CrGa (R-3m): calculated and measured properties

### Volume
| source | value | notes |
|---|---|---|
| DFT (PBEsol) | 13.41 Å³/atom | calculated |
| DFT (r2SCAN) | 14.91 Å³/atom | calculated |
| expt. | 13.78 Å³/atom | diffraction |